Computed values

We ran GGA-PBEsol on tetragonal MoTi₂N₃ (#139) and found that its in-plane ρ_0 × λ (⊥ c) is 4.829 10⁻¹⁶ Ω m², its ρ_0λ along c is 8.646 10⁻¹⁶ Ω m², its Poisson's ratio from the Hill-averaged bulk and shear moduli is 0.300, its v_L (polycrystal) is 8.722 km/s, its aggregate shear-wave velocity V_S is 4.658 km/s and its elastic Debye temperature θ_D is 731.9 K.
Measurements on MgTe (P63mc) find a band gap of 3.49 eV (β, wurtzite, direct). We ran HSE06 hybrid DFT on wurtzite MgTe and found that its calculated E_g (direct) is 3.277 eV.
We ran PBEsol+D3(BJ) on orthorhombic InAlPAs (#25) (-0.5% (001) biaxial strain) (remark: doubtful) and found that its average electron effective mass is 0.10 mₑ.
When tetragonal B₂PSb (#115) (external pressure of 4 GPa) is calculated with rSCAN, the reciprocal of the direction-averaged inverse hole effective mass is 0.229 mₑ.
We ran GGA-PBE on tetragonal Sc₂GaC₂ (#139) and found that its formation enthalpy is -0.4 eV atom⁻¹.
We ran HSE06@PBE on tetragonal LiBSiO₄ (#82) and found that its calculated E_g (direct) is 8.992 eV.
When V (Im-3m) is measured, the plasma energy is 4.9 eV (295 K, Drude fit). We ran GGA-PBE on bcc V and found that its electronic DOS in a window of about ±0.2 eV centered on the Fermi energy is 1.794 states/eV per atom, its average v_F is 3.894 10⁵ m/s, its polarization-averaged intraband plasma energy is 8.084 eV and its bulk resistivity × MFP, directional mean is 3.485 10⁻¹⁶ Ω m².
As measured, ScPO4 (I41/amd) has a volume of 10.43 Å³/atom (diffraction). When zircon-type ScPO₄ (#141) is calculated with GGA-PBE, the V/N is 11 Å³ per atom.
We ran PET-OMAD-S (machine-learned potential) on spinel ZnIn2O4 (Fd-3m) and found that its mean κ_lat (T = 300 K) is 16.40 W m-1 K-1 and its directionally averaged lattice thermal conductivity at room temperature without isotope scattering is 16.61 W m-1 K-1.
In experiments on SiC (3C, F-43m), the smallest direct gap is 6.0 eV (298 K). When hexagonal SiC (#187) is calculated with HSE06 hybrid DFT, the calculated E_g (direct) is 2.637 eV.
When tetragonal Mg₂ZnO₃ (#139) is calculated with GGA-PBEsol, the V/N is 9 Å³ per atom.
We ran PW91 on calcite (CaCO₃) and found that its average electron effective mass is 1.90 mₑ.
We ran GGA-PBEsol on cubic GeCoSi (#216) and found that its softest optical mode frequency at q = 0 (negative if unstable) is 240.1 cm^-1.
When tetragonal WMoCuAl₅ (#123) is calculated with EAM (force field), the softest optical mode frequency at q = 0 (negative if unstable) is 78.60 cm^-1.
We ran PET-OMat-S (machine-learned potential) on hexagonal TaInS₂ (#187) and found that its formation enthalpy is -0.9 eV atom⁻¹.
When blue gold (AuIn₂) (external pressure of 2 GPa) is calculated with optB88-vdW, the electronic DOS in a window of about ±0.2 eV centered on the Fermi energy is 0.340 states/eV per atom and the average v_F is 11.85 10⁵ m/s.